DFT results

With Boltzmann equation in PET-MAD, on a structure that the potential relaxed and DFT didn't, we obtain for CaBr$_2$ (calcium bromide) [P2$_1$/c, #14] (temperature: 300) a mean lattice thermal conductivity at 300 K by the Boltzmann equation in a learned potential of 0.98 W/(m K), a lattice thermal conductivity in its best direction at 300 K by the Boltzmann equation in a learned potential of 1.10 W/(m K), a lattice thermal conductivity in its worst direction at 300 K by the Boltzmann equation in a learned potential of 0.86 W/(m K), a ratio of the best direction's lattice thermal conductivity to the worst's at 300 K by the Boltzmann equation in a learned potential of 1.27, a mean lattice thermal conductivity with one isotope of each element at 300 K by the Boltzmann equation in a learned potential of 0.99 W/(m K) and a mean width of the phonons, as a share of their frequency, at 300 K by the Boltzmann equation in a learned potential of 5.0 %.
Calculations on AgCrGeS$_4$ [Imma, #74] with DFT-r2SCAN yield a formation energy of -0.57 eV/atom.
With r2SCAN+rVV10, we obtain for YAl$_2$AsSe$_6$ [P1, #1] a formation energy of -1.02 eV/atom.
Calculations on TiOF$_2$ [Pm, #6] with DFT-HSE06 (remark: without LO-TO splitting) yield a highest zone-center phonon of 1010 cm-1.
Calculations on thiogallate-type CdAl$_2$S$_4$ with DFT-r2SCAN yield a magnetic moment of 0.00 μB/atom.
With r2SCAN+rVV10, averaged at 300 K, we obtain for Li2ThN2 [P-3] a mean hole mass of 1.04 mₑ.
Calculations on M'-type DyTaO$_4$ with DFT-r2SCAN yield a volume of 12.2 Å³/atom. Experiment gives it a volume of 12.36 Å³/atom (diffraction).
Calculations on Ba$_2$La$_3$P$_3$H$_4$ [I4/mmm, #139] with DFT-r2SCAN yield a formation energy of -1.20 eV/atom.